Simulation summary

Sc4In3N7 (space group C2/m, No. 12), -1% uniaxial strain parallel to [010]; optB88-vdW; calculated energy band gap 1.41 eV
SnHgZnTe3 (space group P3m1, No. 156); HSE06; calculated direct gap Eg,dir 0.944 eV
corundum-type Ti2O3, +1% equibiaxial strain in (0001); GFN1-xTB (tight binding); atomic volume 9.5 Å^3/atom [observed: unstrained Ti2O3 (R-3c): volume = 10.53 Å³/atom (diffraction)]
potarite (PdHg), +4.5% equibiaxial strain in (001); AM05; atomic volume 17.1 Å^3/atom [observed: unstrained PdHg (P4/mmm): volume = 16.91 Å³/atom (diffraction)]
4H-SiC, initial symmetry P63mc; EDIP (force field); atomic volume 10.4 Å^3/atom [observed: SiC (R3m): volume = 10.35 Å³/atom (diffraction)]
Al2O3 (space group R3m, No. 160); GGA-PBE; calculated energy band gap 4.01 eV [observed: Al2O3 (phase not stated): band gap = 8.8 eV]
SnGe5 (space group C2/m, No. 12); GGA-PBE; atomic volume 25.8 Å^3/atom
AlSb, same cell size and shape as GaSb; r2SCAN+D3(BJ); Voigt-Reuss-Hill Poisson ratio ν_VRH 0.281; vL (polycrystal) 4.986 km s⁻¹; aggregate shear-wave velocity VS 2.749 km s⁻¹; Debye temperature (elastic) 298.9 K [observed: unstrained AlSb (F-43m): Poisson's ratio = 0.26 (polycrystal, 298 K), longitudinal speed of sound = 4.85 km/s (298 K), transverse speed of sound = 2.84 km/s, Debye temperature = 292 K]
Au2PbP2 (space group Cmcm, No. 63); GGA-PBE; atomic volume 21.6 Å^3/atom [observed: volume = 20.64 Å³/atom (diffraction)]
CdF2 (space group P42/mnm), +2.4% biaxial strain in the (001) plane; r²SCAN (remark: doubtful); harmonic mean of the directional hole effective masses 2.232 mₑ
Hf2TiSiO8 (space group I-4m2, No. 119); LDA; harmonic mean of the directional hole effective masses 5.853 mₑ
Ga3AlN3Sb (space group P3m1, No. 156); GGA-PBE; atomic volume 15.8 Å^3/atom
In2GaAs3 (space group Cc, No. 9); GGA-PBE; average of the 4 shortest interatomic distances from the As site 2.618 Å
CaHgBiF (space group P4/nmm, No. 129); BLYP; calculated energy band gap 0.00 eV
HfV2H4 (space group I41/a), -0.5% biaxial strain in the (001) plane; r²SCAN; DOS near EF (about ±0.4 eV) 0.429 states/eV per atom; total energy per atom referenced to zero strain 0.371 meV/atom; ⟨σ∥⟩ (tension positive) -1.268 GPa
AlGaN2 (space group P3m1), -2% biaxial strain in the (11-20) plane; r²SCAN; lattice parameter a 3.107 Å; unit-cell edge length c 4.991 Å; calculated density 4.881 g cm⁻³; average nearest-neighbor distance ⟨dNN⟩ 1.885 Å; minimum first-shell distance around Ga 1.913 Å; maximum first-shell Ga–neighbour separation r_max 1.938 Å